Calculated properties

Task: estimate the LDA result for CdSbSnI (Pmmn, orthorhombic).
Answer: volume per atom 29.1 Å3/atom

Q: What does PBEsol give for Mg2TlAlCl8 (Cmmm, orthorhombic) (at 1 GPa)?
A: The calculated bandgap is 1.82 eV.

Q: What does RPBE give for Zr3Si3N8 (R3, rhombohedral) (remark: doubtful: it includes the strain energy of another functional's geometry)?
A: The formation energy is -0.88 eV/atom.

Q: What does PBEsol give for zinc-blende AlP (F-43m) (-3% uniaxial strain along [110]) (remark: without LO-TO splitting)?
A: The ω_max(Γ) is 447 1/cm.
Experiment gives unstrained AlP (F-43m) a zone-centre TO phonon of 54.6 meV (300 K).

Q: What does PBEsol give for InGa2PBi2 (I-4m2, tetragonal) (-1% uniaxial strain along [100])?
A: The density of electronic states g(E) within roughly 0.2 eV on either side of the Fermi level is 0.155 states/eV per atom, the strain-induced change in total energy is 0.402 meV per atom and the uniaxial tensile stress (negative in compression) is -0.404 GPa.

Task: estimate the PBEsol result for Sr2PtSeO6 (C2/m, monoclinic) (on the lattice of Sr2PtTeO6).
Answer: total (electronic + ionic) dielectric constant 12.3

Q: What does SevenNet-l3i5 (machine-learned potential) give for LiCuO (Cmme)?
A: The formation energy is -1.05 eV/atom.
Experiment gives LiCuO (I4/mmm) a formation enthalpy of -391.1 kJ/mol (powder, 298 K, HCl solution calorimetry at room temperature).

Task: estimate the LDA+U result for Rb3CrBr6 (I4/mmm, tetragonal) (at 8 GPa).
Answer: largest atomic spin magnetic moment 2.965 μB

Q: What does PBE give for CdZnSiTe4 (Aem2) (remark: doubtful)?
A: The mh* (harmonic average over directions) is 0.326 m0.

Task: estimate the PBEsol result for C3Si (P3m1, trigonal).
Answer: volume per atom 8.1 Å3/atom

Q: What does r2SCAN give for Ag3CuNi2Sn2 (Amm2, orthorhombic) (remark: doubtful: it includes the strain energy of another functional's geometry)?
A: The formation energy is 0.13 eV/atom.

Task: estimate the PBE result for SrFeOTe (Cmcm, orthorhombic).
Answer: density of electronic states g(E) within roughly 0.2 eV on either side of the Fermi level 0.467 states/eV per atom, spin polarization near EF -42.32 % and largest atomic spin magnetic moment 2.971 μB

Q: What does MACE-MPA-0 (machine-learned potential) give for SiO2 (C2, monoclinic)?
A: The formation energy is -2.91 eV/atom.
Experimentally, SiO2 (crII) has a formation enthalpy of -910.7 kJ/mol (298.15 K, crystalline, low-temperature phase).

Q: What does PBEsol give for MnFe3 (P-6m2, hexagonal)?
A: The D_calc is 9.306 g/cc, the average nearest-neighbor distance ⟨dNN⟩ is 2.385 Å, the length of lattice vector a is 2.437 Å, the lattice constant c is 7.719 Å and the smallest separation between any iron atom and another atom is 2.383 Å.

Q: What does EAM (force field) give for AgPt3Au2 (C2) (-0.8% biaxial strain in the (001) plane)?
A: The strain-induced change in total energy is 1.771 meV per atom and the ⟨σ∥⟩ (tension positive) is -2.291 GPa.

Q: What does r2SCAN give for GeBi2Se2Te2 (I-4m2, tetragonal)?
A: The formation energy is -0.11 eV/atom.

Task: estimate the PBEsol result for Zn4S2SeTe (P3m1, trigonal).
Answer: D_calc 4.998 g/cc, average nearest-neighbor distance ⟨dNN⟩ 2.377 Å, length of lattice vector a 3.959 Å, lattice constant c 13.03 Å and avg. NN distance at the Zn site (4 neighbors) 2.435 Å

Q: What does PBE give for VHfTaS6 (P3m1, trigonal) (+1% uniaxial strain along [1-100])?
A: The magnetic moment per atom is 0.12 μB per atom.

Task: estimate the MACE-MPA-0 (machine-learned potential) result for ReB4 (Immm, orthorhombic) (+0.75% biaxial strain in the (010) plane).
Answer: strain-induced change in total energy 1.809 meV per atom and ⟨σ∥⟩ (tension positive) 4.560 GPa

Task: estimate the PBEsol+D3(BJ) result for Sb2Se (P4/nmm, tetragonal).
Answer: density of electronic states g(E) within roughly 0.2 eV on either side of the Fermi level 0.432 states/eV per atom

Q: What does PBE0 give for SnSiO4 (P2)?
A: The calculated bandgap is 5.27 eV.

Task: estimate the vdW-DF-C09 result for Mo2Se3Te (P3m1).
Answer: electron effective mass m* 0.54 m0

Q: What does PBE give for FeMn2CSn (P4/mmm, tetragonal) (+3% uniaxial strain along [100], other dimensions held)?
A: The average nearest-neighbor distance ⟨dNN⟩ is 2.114 Å, the min. Sn–1NN distance is 2.748 Å and the maximum distance from Sn to its first-shell neighbors is 2.789 Å.

Q: What does PBE give for SiZrO4 (P-4m2, tetragonal) (remark: doubtful: it includes the strain energy of another functional's geometry)?
A: The formation energy is -2.52 eV/atom.
Experiment gives SiZrO4 (phase not stated) a formation enthalpy of -3.5125 eV/atom (298 K).

Task: estimate the PBE result for ordered Mg0.25Zn0.75O (Cm, monoclinic).
Answer: formation energy -1.75 eV/atom

Task: estimate the PBE+D3(BJ) result for As8S9 (R-3m, rhombohedral).
Answer: D_calc 4.345 g/cc, average nearest-neighbor distance ⟨dNN⟩ 2.524 Å, length of lattice vector a 3.623 Å, lattice constant c 89.56 Å and average distance from the S site to its first coordination shell 2.673 Å
Experiment gives As8S9 (alacranite, P2/c) a density of 3.43 g/cm³ (calculated from cell, X-ray cell).

Q: What does PET-OMat-S (machine-learned potential) give for Ru2Rh (Cmcm, orthorhombic) (-2.4% uniaxial strain along [100])?
A: The volume per atom is 13.7 Å3/atom.

Task: estimate the PBE result for BaSrTi2O6 (P4/mmm, tetragonal) (+4.5% shear strain between [110] and [001]).
Answer: calculated bandgap 1.68 eV
Measurements on BaSrTi2O6 (alloy, Pm-3m) find a band gap of 3.46 eV (film, optical absorption edge).

Task: estimate the SevenNet-l3i5 (machine-learned potential) result for RuIr (Pm-3m, cubic) (remark: doubtful: the cell is unstable against strain in DFT).
Answer: single-crystal elastic constant C11 218.4 GPa, single-crystal elastic constant C12 297.6 GPa and single-crystal elastic constant C44 190.8 GPa

Task: estimate the r2SCAN+rVV10 result for chalcopyrite AgInS2 (I-42d, tetragonal) (-3% biaxial strain in the (110) plane).
Answer: mh* (harmonic average over directions) 0.383 m0

Task: estimate the LDA result for SrFe2ZrO6 (P4/mmm, tetragonal).
Answer: length of lattice vector a 3.658 Å, lattice constant c 7.370 Å, D_calc 6.508 g/cc, average nearest-neighbor distance ⟨dNN⟩ 1.975 Å, min. O–1NN distance 1.834 Å and maximum distance from O to its first-shell neighbors 1.855 Å

Task: estimate the PBEsol result for a 2D sheet of C (+1.2% biaxial strain in its plane).
Answer: lowest Γ-point phonon frequency excluding acoustic modes (imaginary reported as negative) 876.0 1/cm